- LaAlGeO₅ (C2/c, monoclinic), point defect V_Al⁰, calculated in a cell of 48 atoms: HSE06 hybrid DFT calculated largest energy gap near the Fermi level 2.389 eV, calculated gap between the highest occupied and lowest unoccupied levels 0.276 eV, total spin magnetic moment of the cell 3 Bohr magnetons, highest spin magnetic moment among all atomic sites 0.693 Bohr magnetons
- Zr₃TiV₈N₄ (I4mm, tetragonal): r2SCAN meta-GGA atomic volume 12.7 Å³ per atom
- Y₄CoCuS₂ (Pm, monoclinic): r2SCAN meta-GGA density ρ 5.342 g cm⁻³, avg. NN distance r_NN 2.689 Å, mean separation ⟨d⟩ between copper and its 2 closest neighbors 2.475 Å, mean separation ⟨d⟩ between cobalt and its 2 closest neighbors 2.475 Å
- TlCr₅S₈ (C2/m, monoclinic), point defect V_S⁰ (site 2 of 4), 28-atom supercell, elemental reference states: r2SCAN meta-GGA (remark: not the ground state) defect formation enthalpy ΔH_f 3.63 eV
- Au₄In₂Sb (P2₁/m, monoclinic), point defect V_Au⁰ (10-fold site), calculated in a cell of 28 atoms: HSE06 hybrid DFT electronic DOS in a window of about ±0.4 eV centered on the Fermi energy 0.350 states/eV per atom
- RbNiC₂N₂Cl (I4/mmm, tetragonal): DFT (PBEsol) highest spin magnetic moment among all atomic sites 1.467 Bohr magnetons
- Mg₂TiSn (P4/mmm, tetragonal), point defect Pb_Mg, on 1 of 16 sublattice sites: GAM electronic DOS in a window of about ±0.4 eV centered on the Fermi energy 0.731 states/eV per atom
- chalcopyrite cadmium germanium diphosphide (I4̄2d, tetragonal), point defect Zr_Cd, on 1 of 16 sublattice sites: r2SCAN meta-GGA calculated largest energy gap near the Fermi level 0.642 eV, calculated gap between the highest occupied and lowest unoccupied levels 0.331 eV [observed: undoped CdGeP2 (chalcopyrite, I-42d): band gap = 1.8 eV (298 K)]
- BaCaTe₂ (R3̄m, rhombohedral): DFT (PBEsol) hole effective mass m_h* harmonically averaged over directions 0.322 mₑ
- Y₂PdAuAl₄ (Amm2, orthorhombic): SCAN+rVV10 (remark: doubtful: it includes the strain energy of another functional's geometry) E_form -0.94 eV/atom
- Fe₂Pd₆Cu(100) surface (Fmmm, orthorhombic), film 3.9 angstroms in thickness: HSE06 hybrid DFT calculated bandgap energy 0.00 eV
- Sn₂Ge₃ (C2, monoclinic), point defect Sb_Sn (next to 2 Ge and 2 Sn), on 1 of 12 sublattice sites: DFT (PBEsol) electronic DOS in a window of about ±0.4 eV centered on the Fermi energy 0.184 states/eV per atom
- WMoS₂Se₂, point defect N_S (next to 2 Mo and 1 W) in a sheet, on 1 of 12 sublattice sites: vdW-DF-cx (remark: doubtful) VBM depth below vacuum 5.06 eV
- BaLaMnNbO₆ (P1, triclinic), point defect V_O⁰ (site 1 of 6), calculated in a cell of 30 atoms: DD-RSH-CAM (remark: not the ground state) calculated largest energy gap near the Fermi level 1.849 eV, calculated gap between the highest occupied and lowest unoccupied levels 1.849 eV, total spin magnetic moment of the cell 13 Bohr magnetons, highest spin magnetic moment among all atomic sites 4.476 Bohr magnetons
- layered lithium niobite, point defect Na_Li, 25% Na doping: WC calculated largest energy gap near the Fermi level 2.110 eV, calculated gap between the highest occupied and lowest unoccupied levels 1.603 eV
- Rb2PdF3Cl (Amm2): HSE06 hybrid DFT (remark: doubtful) calculated largest energy gap near the Fermi level 3.618 eV
- SrCa₇ (Fm3̄m, cubic), point defect Y_Sr, on 1 of 4 sublattice sites: r2SCAN meta-GGA ΔE_sub 0.36 eV
- SrPtPoO₆ (P312, trigonal), point defect Arᵢ⁰, calculated in a cell of 27 atoms: BEEF-vdW calculated gap between the highest occupied and lowest unoccupied levels 0.714 eV
- high-pressure δ-vanadia: r2SCAN meta-GGA lattice constant a 11.85 Å, unit-cell edge length b 4.647 Å, cell parameter along the c axis 5.343 Å [observed: a = 11.972, b = 4.702, c = 5.325 Å (powder, X-ray diffraction, on the paper's own axes)]
- Ta5W4Cu (P4/mmm), (110) surface, 9.1 Å film: HSE06 hybrid DFT workfunction 4.88 eV
- SrMg₆La₅, (001) surface slab, parent-cubic {110} orientation, with a thickness of about 8 Å: HSE06 hybrid DFT calculated bandgap energy 0.00 eV
- nickel monotelluride(112̄0) surface (R3m, rhombohedral), film 20.7 angstroms in thickness: r2SCAN meta-GGA calculated bandgap energy 0.00 eV
- Rh₂Zn(001) surface (I4/mmm, tetragonal), film 21.9 angstroms in thickness: vdW-DF3-opt2 workfunction 5.44 eV
- Ba₄SeTe₃ (Cmmm, orthorhombic), point defect Sb_Se, on 1 of 4 sublattice sites: HSE06 hybrid DFT (remark: doubtful: it includes the strain energy of another functional's geometry) ΔE_sub 3.14 eV
- NpSeO₅ (P2₁/m, monoclinic), freestanding sheet, 2-layer-thick film: HSE06+D3(BJ) (remark: doubtful: the result may owe much to the strain of another method's geometry) calculated bandgap energy 3.28 eV
- Sc4CSn2 (I4/mmm), (001) surface, 14.8 Å film: r2SCAN meta-GGA conduction band minimum below the vacuum level 3.59 eV
- Np₄AsP₃ (Im3̄m, cubic): HSE06 hybrid DFT (remark: doubtful: it includes the strain energy of another functional's geometry) excess enthalpy over a mechanical mixture of Pm3̄m NpAs and Pm3̄m NpP 10.63 meV atom⁻¹
- HfTi2SnS8 (P3m1), P substituting for S (site 6 of 8), 1 in 24: rVV10 (remark: doubtful) ΔE_sub 2.11 eV
- Fe₅Ga(100) surface (C2/m, monoclinic), film 3.4 angstroms in thickness: PBEsol+DMFT maximum PM-phase persistent d-shell moment 2.709 Bohr magnetons, maximum instantaneous local moment of a d shell 2.864 Bohr magnetons
- PdAuIn4 (P4/mmm): PET-OMat-S (machine-learned potential) elastic stiffness coefficient c44 28.30 GPa, isotropic Poisson ratio (VRH) 0.306, speed of sound (longitudinal, polycrystalline) 3.164 km/s, transverse acoustic velocity v_T in polycrystalline form 1.673 km/s, θ_D^el 194.1 K
- Cu4Mg2SiGeSe4S4 (Amm2): HSE06 hybrid DFT atomic volume 20.8 Å³ per atom
- TiTa₅Pt₂ (P4̄m2, tetragonal), point defect Ta_Ti⁰, calculated in a cell of 32 atoms: DFT (PBEsol) electronic DOS in a window of about ±0.4 eV centered on the Fermi energy 0.876 states/eV per atom